Computed values

| formula | space group | case | functional | remark | result | experimental value |
|---|---|---|---|---|---|---|
| monoclinic AgSbSe₃ | C2/m | - | r2SCAN+rVV10 | - | formation energy E_f of the most favorable swap defect between two different elements 0.53 eV | - |
| monoclinic SiTeS | P2₁/c | - | r2SCAN+rVV10 | - | bulk modulus K 13 GPa | - |
| orthorhombic La₂Zn₅In | Amm2 | - | DFT (r2SCAN) | - | ρ 7.02 g/cm^3; energy relative to competing phases 37 meV per atom; cohesive energy per atom 2.62 eV per atom; density of states at the Fermi level 0.36 per eV per atom | - |
| monoclinic FeZr₃₂Te₃₁ | Cm | - | DFT (r2SCAN) | - | net magnetization 0.01 μB per atom | - |
| (210)-oriented tetragonal SrAu₂Bi₄ surface | P4₂/mnm | - | r2SCAN+rVV10 | perhaps lowered by a distortion | γ_surf 0.51 J/m² | - |
| LaMg4Ir | P-62m | - | DFT (r2SCAN) | - | E_form -0.29 eV per atom | - |
| orthorhombic Tl₂ZnTe₂ | Ibam | - | r2SCAN+rVV10 | - | ρ 7.36 g/cm^3; energy relative to competing phases 50 meV per atom; cohesive energy per atom 2.65 eV per atom | - |
| (311)-oriented cubic Ni₂InO₄ surface | Fd3̄m | - | DFT (r2SCAN) | - | E_ads(F) from r2SCAN -0.521 eV | - |
| cubic (NH₄)₈Ti(TeBr₆)₃Br₆ | Pm3̄m | start: r²SCAN | GW (G0W0@r2SCAN) | - | calculated band gap E_g 3.00 eV | - |
| Ta3Ga2N | P4132 | (211) surface | r2SCAN+rVV10 | - | γ_surf 2.43 J/m² | - |
| monoclinic Ag₂CdGeTe₃Se | Cm | point defect Naᵢ | the study of a defect (r2SCAN+rVV10, against HSE06's band edges) | - | ΔH_f of the defect at E_F = E_VBM + E_g/2 in its most favorable growth limit 0.95 eV; energy to form the interstitial from its elemental reservoir at a mid-gap Fermi level -1.09 eV | - |
| NaScGe₂O₆ pyroxene | - | - | DFT (r2SCAN) | - | bulk modulus K 82 GPa | bulk modulus 79 GPa (single crystal, single-crystal X-ray diffraction in a diamond-anvil cell) |
| hexagonal titanium monotelluride | P6₃/mmc | - | r2SCAN+rVV10 | - | net magnetization 0.00 μB per atom | - |
| HfTi2AlN | Cmcm | - | DFT (r2SCAN) | - | mean atomic volume 14.7 Å3/atom | - |
| tetragonal CuHg₂AlS₄ | I4̄ | - | DFT (r2SCAN) | - | mean atomic volume 21.8 Å3/atom | - |
| sulvanite-type copper vanadium telluride | - | - | DFT (r2SCAN) | - | mean atomic volume 25.8 Å3/atom | - |
| Sc3AlB | Pm-3m | - | DFT (r2SCAN) | - | shear modulus μ 59 GPa; tensile modulus 144 GPa | - |
| cubic SrPr₇Ni₈Bi₈ | F4̄3m | - | hybrid DFT (HSE06) | - | E_form -0.76 eV per atom | - |
| tetragonal Pd₅PbP | P4/mmm | - | DFT (r2SCAN) | - | ρ 11.34 g/cm^3; energy relative to competing phases -3 meV per atom; cohesive energy per atom 4.26 eV per atom; density of states at the Fermi level 0.37 per eV per atom | - |
| MgB2O4 | C2/c | - | DFT (r2SCAN) | - | net magnetization 0.00 μB per atom | - |
| orthorhombic CaY₂Mg₅ | Cmmm | - | DFT (r2SCAN) | - | mean atomic volume 27.2 Å3/atom | - |
| Dy6Co2Sn | Immm | - | r2SCAN+rVV10 | - | bulk modulus K 58 GPa | - |
| (001)-oriented stannite-type Cu₂ZnSiTe₄ surface | - | - | HSE06, as a correction to r2SCAN+rVV10 | about 0.3 eV more on a face of like energy | HSE06 ionization potential 4.78 eV; HSE06 electron affinity 3.75 eV | - |
| (011̄2)-oriented rhombohedral Mn₂FeCr₃O₈ surface | R3̄m | - | r2SCAN+U | may be polar | γ_surf 1.65 J/m² | - |
| (311)-oriented cubic Pd₅S₈ surface | F4̄3m | - | DFT (r2SCAN) | - | γ_surf 0.63 J/m² | - |
| orthorhombic TiCu₆Zn | Pmm2 | - | r2SCAN+rVV10 | - | mean atomic volume 12.2 Å3/atom | - |
| Mg2Ga2Te2S3 | P-3m1 | - | r2SCAN+rVV10 | - | E_form -1.03 eV per atom | - |
| PrAgCd | Pnma | no spin | DFT (r2SCAN) | - | ρ 8.09 g/cm^3; density of states at the Fermi level 0.581 per eV per atom | - |
| monoclinic PdV₂O₆ | C2/c | - | the study of doping limits (r2SCAN, against HSE06's band edges) | - | E_CBM − E_pin for n-type doping -0.22 eV; p-type doping limit relative to the valence band maximum 0.31 eV | - |
| Pb3Ti2O7 | I4/mmm | - | DFT (r2SCAN) | - | ρ 8.63 g/cm^3; energy relative to competing phases 67 meV per atom; cohesive energy per atom 5.40 eV per atom | - |
| orthorhombic ZrIr | Cmcm | - | DFT (r2SCAN) | - | ρ 12.86 g/cm^3; energy relative to competing phases -124 meV per atom; cohesive energy per atom 7.38 eV per atom; density of states at the Fermi level 0.33 per eV per atom | - |
| TlNb6Se8 | P-3 | - | r2SCAN+rVV10 | - | net magnetization 0.00 μB per atom | - |